{"formula": "Ti4AlN3 MAX phase", "case": "ε_biax = +0.8% in the (0001) plane", "xc": "GFN1-xTB (tight binding)", "volume per atom [Å^3/atom]": 10, "observed": "unstrained Ti4AlN3 (P63/mmc): volume = 11.33 Å³/atom (diffraction)"}
{"formula": "rock-salt potassium fluoride", "case": "uniaxial [001] strain of +1%", "xc": "PBE+D3(BJ)", "volume per atom [Å^3/atom]": 19, "observed": "unstrained KF (Fm-3m): volume = 19.11 Å³/atom (diffraction)"}
{"formula": "AlB2-type BaGa2", "xc": "DFT-PBEsol", "volume per atom [Å^3/atom]": 28}
{"formula": "trigonal MgCdZnSe3", "sg": "P3m1, #156", "xc": "DFT (r2SCAN)", "volume per atom [Å^3/atom]": 26}
{"formula": "CdCoO2", "sg": "Pmmm", "case": "at 4.5 GPa", "xc": "DFT-PBE", "volume per atom [Å^3/atom]": 12}
{"formula": "orthorhombic TaNbAs2", "sg": "Imm2, #44", "xc": "DFT (LDA)", "volume per atom [Å^3/atom]": 17}
{"formula": "hexagonal manganese monotelluride (MnTe)", "sg": "P63/mmc, #194", "xc": "vdW-DF-C09", "remark": "not the ground state", "volume per atom [Å^3/atom]": 22, "observed": "MnTe (Fm-3m): volume = 26.73 Å³/atom (diffraction)"}
{"formula": "rhombohedral MgZnSe2", "sg": "R-3m, #166", "xc": "PET-MAD-S 1.6 (machine-learned potential)", "volume per atom [Å^3/atom]": 20}
{"formula": "orthorhombic Mg5SnO6", "sg": "Cmmm, #65", "case": "5 GPa", "xc": "DFT-PBEsol", "volume per atom [Å^3/atom]": 11}
{"formula": "ZnLa2O4", "sg": "I4/mmm", "xc": "PET-MAD-S 1.6 (machine-learned potential)", "volume per atom [Å^3/atom]": 14}
{"formula": "InAlPSb", "sg": "Pmm2", "case": "+0.75% uniaxial strain along [100]", "xc": "optB88-vdW", "volume per atom [Å^3/atom]": 28}
{"formula": "orthorhombic Ni3Cu3Sb2", "sg": "Pmm2, #25", "xc": "DFT (r2SCAN)", "volume per atom [Å^3/atom]": 13}
{"formula": "Ti2S3O", "sg": "Amm2", "case": "-0.8% uniaxial strain along [010]", "xc": "DFT (LDA)", "volume per atom [Å^3/atom]": 16}
{"formula": "Li8GeO6", "sg": "R-3", "case": "+0.8% biaxial strain in the (0001) plane", "xc": "PET-OMat-S+D3(BJ) (machine-learned potential)", "volume per atom [Å^3/atom]": 8, "observed": "unstrained Li8GeO6 (P63cm): volume = 9.37 Å³/atom (diffraction)"}
{"formula": "rhombohedral AlGaO3", "sg": "R3c, #161", "case": "ε_biax = +1.2% in the (0001) plane", "xc": "DFT (r2SCAN)", "volume per atom [Å^3/atom]": 9}
{"formula": "zinc-blende indium mononitride", "xc": "DFT (r2SCAN)", "volume per atom [Å^3/atom]": 16, "observed": "InN (P63mc): volume = 15.39 Å³/atom (diffraction)"}